Computed values

Experimentally, LiBO2 (P21/c) has a volume of 9.26 Å³/atom (diffraction).
Task: estimate the r²SCAN result for LiBO$_{2}$ in No. 29.
Answer: volume 7 Å³/atom

Q: What does r²SCAN give for Sc5Mn3Fe2Ni20 in C2?
A: The volume is 13 Å³/atom.

Q: What does r²SCAN give for BiNaO$_{2}$ in No. 15 (metal: Na)?
A: The onset voltage of reduction relative to sodium is 1.38 V, the gravimetric sodium storage capacity in the initial reduction step is 102 mAh/g, the V$_{ox}$ vs. Na is 2.21 V and the gravimetric capacity from sodium released in the initial oxidation step is 20 mAh/g.

Task: estimate the r²SCAN result for HgPt$_{2}$Sm$_{2}$ in No. 127.
Answer: heat of formation -1.1 eV/atom

Task: estimate the r²SCAN+U result for Co$_{2}$CuLi$_{2}$O$_{6}$ in No. 12.
Answer: heat of formation -1.3 eV/atom

Task: estimate the r²SCAN result for Bi$_{2}$Rh$_{3}$K in No. 191.
Answer: net spin moment 0.0 Bohr magnetons per atom

Q: What does r²SCAN give for Re$_{3}$CaB$_{4}$ in No. 176?
A: The volumetric mass density is 12.00 g cm⁻³, the signed distance to the hull of all other phases (positive above) is 167 meV per atom, the cohesion energy is 6.37 eV/atom and the total DOS at the Fermi energy is 0.33 per eV per atom.

Q: What does r²SCAN+rVV10 give for CoK$_{2}$Se$_{2}$ in No. 72?
A: The volume is 28 Å³/atom.

Task: estimate the r²SCAN result for Ti$_{2}$K$_{2}$Sb$_{2}$O in No. 139.
Answer: net spin moment 0.0 Bohr magnetons per atom

Task: estimate the r²SCAN result for FeCu$_{2}$O$_{4}$ in No. 227.
Answer: heat of formation -1.0 eV/atom

Task: estimate the r²SCAN result for Ti$_{2}$Ca$_{2}$SrO$_{7}$ in No. 36.
Answer: heat of formation -3.4 eV/atom

Q: What does r²SCAN+rVV10 give for GdBO$_{3}$ in No. 11?
A: The heat of formation is -3.3 eV/atom.

Q: What does HSE give for Ge2TeSe in Pmc21?
A: The calculated minimum direct band gap is 1.19 eV.

Task: estimate the r²SCAN result for AlZr$_{3}$N in No. 63.
Answer: volume 17 Å³/atom

As measured, Ni2Zr9P4 (P4/mbm) has a volume of 17.74 Å³/atom (296 K, diffraction).
Q: What does r²SCAN give for Ni$_{2}$Zr$_{9}$P$_{4}$ in No. 127?
A: The volume is 18 Å³/atom.

Task: estimate the r²SCAN+rVV10 result for Cs3PbBr5 in C2/c.
Answer: heat of formation -1.7 eV/atom